{"compound": "HfAgGa2", "space_group": "P4/mmm", "method": "hybrid DFT (HSE06)", "average DOS within approximately ±0.2 eV of the Fermi level [states/eV per atom]": 0.249}
{"compound": "D022 TaAl3", "space_group": "I4/mmm", "system": "biaxial ε∥ = -1%, (100) plane", "observed": "unstrained TaAl3 (I4/mmm): volume 15.75 Å³/atom (293 K, diffraction)", "method": "DFT (PBEsol)", "atomic volume [Å³/atom]": 15}
{"compound": "B3As2Sb", "space_group": "I-4m2", "system": "shear strain of +6.75% between the [001] and [110] directions", "method": "DFT (r2SCAN)", "calculated minimum direct band gap [eV]": 0.845}
{"compound": "MgHg3ZnTe5", "space_group": "R3m", "method": "DFT (PBEsol)", "G_VRH [GPa]": 14.42, "E_Hill [GPa]": 38.79, "C11 [GPa]": 64.02, "C12 [GPa]": 31.36, "C13 [GPa]": 28.38, "C33 [GPa]": 71.33}
{"compound": "Mg2Cd3S5", "space_group": "R3m", "system": "at 2 GPa", "method": "DFT (r2SCAN)", "lattice constant a [Å]": 4.054, "unit cell dimension c [Å]": 49.62, "crystallographic density Dx [g cm⁻³]": 3.853, "avg. NN distance rNN [Å]": 2.461, "minimum first-shell distance around Cd [Å]": 2.507, "longest Cd–neighbour distance in the first coordination sphere [Å]": 2.521}
{"compound": "TiPt2Al", "space_group": "Fm-3m", "method": "DFT (PBEsol)", "atomic volume [Å³/atom]": 15}
{"compound": "BiInSb2Se6", "space_group": "Cm", "method": "optB86b-vdW", "remark": "doubtful", "direction-averaged hole mass mh (harmonic mean) [m_e]": 0.387}
{"compound": "Ti2MoAl", "space_group": "P4/mmm", "method": "DFT (PBEsol)", "lowest q = 0 optical phonon frequency ν_opt (minus sign if imaginary) [cm-1]": 174.0, "phonon-limited in-plane resistivity ρab at room temperature [μΩ-cm]": 22.70, "phonon resistivity ρph parallel to c at room temperature [μΩ-cm]": 39.14, "electron-phonon mass enhancement parameter λ": 0.456, "electron mean free path (EMFP) at room temperature [nm]": 5.122}